First-principles data

With revTPSS, we obtain for La2CuO4 (Fmmm, #69) a density of states within about 0.4 eV of the Fermi level of 0.152 states/eV per atom.
With DFT (PBEsol), we obtain for BiFeO3 (R3c, #161) (remark: not the ground state) a volume of 11 Å³ per atom. In the lab, it shows a volume of 12.36 Å³/atom (296 K, diffraction).
Calculations on the (110) surface of C (Fd-3m) (3.8 Å film, hydrogen-capped) with DFT (PBEsol) yield an electron affinity of 1.1 eV.
With LAK, we obtain for Zr2FeCo3 (R-3m) a density of states within about 0.4 eV of the Fermi level of 0.773 states/eV per atom, a spin polarisation near the Fermi level of 3.49 % and a largest spin moment on one atom of 2.727 μB.